monoclinic Li4Rh4Pd8Ge3Si3 (space group C2/m) by r²SCAN+rVV10 => net magnetic moment 0.00 μB/atom
CsAlSb4 (space group Pnma), (103) surface by r2SCAN (remark: perhaps lowered by a distortion) => surface energy 0.43 J/m2
hexagonal ThOsAlH2 (space group P6_3/mmc), (0001)-oriented surface by r2SCAN => work function 2.36 eV
Al3BC (space group P63/mmc), (10-10) surface by r2SCAN => surface energy 1.78 J/m2
tetragonal Zr2CO (space group P4/mmm) by r2SCAN => net magnetic moment 0.00 μB/atom
triclinic Y2CuScO6 (space group P-1), neutral missing oxygen atom (v_O), O-rich by r2SCAN => formation energy 2.19 eV
Bi2Al4O9 (space group Pbam), (001) surface by PBEsol => surface energy 0.84 J/m2
tetragonal Mg2SiSb2Te (space group I-4m2) by r²SCAN+rVV10 => net magnetic moment 0.00 μB/atom
monoclinic Ta2VC3 (space group C2/m) by r2SCAN => bulk modulus 295 GPa
In(SeO4)(OH) (space group P-1) by DD-RSH-CAM => calculated band gap by DD-RSH-CAM 7.43 eV
monoclinic TlHf2S4 (space group P2_1/m), (001)-oriented surface by r2SCAN => work function 2.93 eV
2H-zinc(II) selenide by NEVPT2 => energy of Co²⁺'s ⁴T1(F) band 0.77 eV, energy of Co²⁺'s ⁴T1(P) band 2.32 eV
cubic perovskite BaFeO3 by r2SCAN => mean surface energy of the equilibrium shape 0.66 J/m², share of the equilibrium shape on its main form of face 99 %, flatness of the equilibrium shape 1, elongation of the equilibrium shape 1, sphericity of the equilibrium shape 0.95, formation energy of a 5 nm particle -2.132 eV per atom
trigonal Ti2Cu12O (space group P-3) by r2SCAN => volume 11.6 Å³/atom
double perovskite tricalcium tungstate by HSEsol => calculated band gap 4.75 eV; vs experiment: band gap = 3.6 eV (powder, diffuse reflectance)
monoclinic Al8Sb2Te9 (space group P2_1) by r²SCAN+rVV10 => net magnetic moment 0.00 μB/atom